Simulation summary

Formula; Space group; Case; Method; Remark; Result; expt.
As2 Se1 Te2; C2/m; -; r²SCAN+D3(BJ); -; "a-axis lattice constant 6.840 Å; lattice parameter b 3.946 Å; lattice parameter c 10.08 Å; density ρ 6.065 g/cm³; mean nearest-neighbor separation 2.797 Å; average distance from As to its 6 nearest neighbors 2.808 Å"; -
cubic trihafnium tetranitride; -; -3% uniaxial strain along [110]; r²SCAN; -; lowest optical phonon frequency at Γ (imaginary shown as negative) 91.93 cm⁻¹; -
TiAg4Al; Cmmm; -; TM; doubtful: it includes the strain energy of another functional's geometry; formation energy -0.03 eV/atom; -
Co1 Cr3 Nb2; R-3m; -; HSE06; -; "density of electronic states g(E) within roughly 0.2 eV on either side of the Fermi level 0.680 states/eV per atom; G_VRH 65.35 GPa; E_Hill 180.6 GPa; elastic tensor component C11 363.0 GPa; elastic tensor component C12 239.9 GPa; elastic tensor component C13 152.5 GPa"; -
B2 La1 Ni2; C2/c; -; PBEsol; -; bulk modulus 159 GPa; -
cadmium(II) selenide; P3221; -; r²SCAN+D3(BJ); -; frequency of the highest optical mode at Γ in the computed cell 203.0 cm⁻¹; -
K1 N9 Na2; C2/m; -; AM05; -; formation energy -0.23 eV/atom; -
Au2 Mg1 Sc1; P63/mmc; -; PBEsol; without LO-TO splitting; highest optical phonon frequency at Γ 298 cm⁻¹; -
H1 Sb1 Sr1; R3m; -; rMGGAC; -; calculated band gap Eg 0.87 eV; -
C1 Sn7; Pmm2; -; r²SCAN; -; longest C bond length in the first coordination shell 2.425 Å; -
Bi1 Br3 Cd1 Cl3 Rb1; P1; -; PET-OMAD-S (machine-learned potential); -; bulk modulus 11 GPa; -
Al6 Ba1 Pt1; P4/mmm; -; PBEsol; -; "lowest optical phonon frequency at Γ (imaginary shown as negative) 85.65 cm⁻¹; phonon-limited in-plane resistivity ρab at 300 K 11.51 μΩ cm; ρc (phonon-limited, 300 K) 27.29 μΩ cm; electron-phonon interaction constant lambda 0.267; mean free path le of conduction electrons at 300 K 13.95 nm"; -
C1 La1 Mo2 Si2; P4/mmm; +1.6% uniaxial strain along [110]; PBEsol+DMFT; -; calculated band gap Eg 0.00 eV; -
Mg3 S4 Sn1; P4/mmm; -; PET-OMAD-S (machine-learned potential); -; average volume per atom 19.2 Å3/atom; -
calcium pyrovanadate; P-1; +3% uniaxial strain along [010]; r²SCAN; -; "a-axis lattice constant 6.646 Å; lattice parameter b 7.153 Å; lattice parameter c 7.001 Å; density ρ 3.308 g/cm³; mean nearest-neighbor separation 1.827 Å; min. V–1NN distance 1.664 Å"; Ca2V2O7 (P-1): a = 6.668, b = 6.923, c = 7.018 Å (powder XRD, on the paper's own axes)
ordered Sc4ZrZn0.5Hg0.5; I4/mmm; -; HSE06; -; average volume per atom 23.4 Å3/atom; -